DFT results

When LuAlB2O6 (R-3) is calculated with r²SCAN, the calculated smallest direct gap is 6.517 eV. We ran HSE on ordered Ba0.25Sr0.25Ca0.5S2 (P422) and found that its calculated smallest direct gap is 2.329 eV and its hole mass (harmonic mean over directions) is 0.492 m_e. When RbMnSb (P4/nmm) is calculated with DD-RSH-CAM, the calculated smallest direct gap is 1.682 eV and the largest spin moment on one atom is 4.559 μB. Experiment gives it an ordered moment of 4.22 μB (for Mn, at 9.9 K, by neutron diffraction). When β-YbBO3 is calculated with HSE (remark: 4f levels left out), the calculated smallest direct gap is 7.516 eV and the median energy of the optical transitions is 13.27 eV. We ran LDA (VWN) on SnPtS4 (P2/m) and found that its calculated smallest direct gap is 1.280 eV. When Mg2Ge5ZnO8 (P4mm) is calculated with r2SCAN0, the calculated smallest direct gap is 2.888 eV. When Ba3SnS4 (Pmm2) is calculated with GAM, the calculated smallest direct gap is 1.324 eV. We ran Hartree-Fock on CdHg3Zn3Te7 (R3m) and found that its calculated smallest direct gap is 6.572 eV. When epsilon-InSe (+3.6% uniaxial strain along [11-20], other dimensions held) is calculated with HSE12s, the calculated smallest direct gap is 0.969 eV. When unstrained InSe (P-6m2) is measured, the band gap is 1.31 eV (4 K, near-band-edge photoluminescence peak). We ran GW (G0W0 from PBEsol) on ordered Sn0.5Ge0.5Se (Pmn2_1) (-0.5% uniaxial strain along [100]) and found that its calculated smallest direct gap is 1.242 eV. We ran LAK on Ga2Al3BAs6 (Cm) (-1.2% biaxial strain in the (010) plane) and found that its calculated smallest direct gap is 1.067 eV. When In3GaS4 (Cm) (-1% biaxial strain in the (100) plane) is calculated with rev-vdW-DF2, the calculated smallest direct gap is 0.860 eV. We ran DFT-LDA on Li2Lu2Pd2SnSi (R3m) (on the lattice of Li2Lu2Pd2SiGe) and found that its calculated smallest direct gap is 1.075 eV. When GeS2 (P3_121) is calculated with HSE06+D3(BJ), the calculated smallest direct gap is 3.063 eV. When ordered In0.125Ga0.875Te0.25Se0.75 (P3m1) is calculated with r2SCAN+D3(BJ), the calculated smallest direct gap is 0.373 eV. When SbN2F5 (Immm) is calculated with GW (G0W0 from HSE06), the calculated smallest direct gap is 9.941 eV. When C4H8N2O4 (C2/m) (+3.6% shear strain between [100] and [010]) is calculated with DD-RSH-CAM, the calculated smallest direct gap is 7.260 eV. We ran HSE on Zn2SeO (P-4m2) and found that its calculated smallest direct gap is 1.482 eV. We ran r²SCAN on Al2SnTe (I-42d) and found that its calculated smallest direct gap is 1.480 eV. When Rb3SeO4F (I4/mcm) is calculated with HSE, the calculated smallest direct gap is 6.161 eV. We ran HSE06+D3 on CS2 (P4_2/mnm) and found that its calculated smallest direct gap is 4.074 eV. When Ag2HfS2Se (C2/m) (-1% uniaxial strain along [010]) is calculated with HSE, the calculated smallest direct gap is 2.147 eV, the energy relative to the unstrained cell is 0.500 meV/atom and the uniaxial stress, positive in tension is -0.673 GPa. When gamma-SeO2 (+3.6% shear strain between [001] and [100]) is calculated with TASK, the calculated smallest direct gap is 4.793 eV. When SiC2N4 (Pn-3m) (+1% biaxial strain in the (001) plane) is calculated with r²SCAN, the calculated smallest direct gap is 4.822 eV.